Compound & Space group & Method & Atomic volume [Å^3/atom] & experiment \\
\hline
Hg$_3$Se$_4$Tl$_2$ & No. 15 & GGA-PBEsol & 27.1 & volume 27.26 Å³/atom (293 K, diffraction) \\
SrMgF4 & P21 & BEEF-vdW & 14.3 & volume 13.31 Å³/atom (298 K, diffraction) \\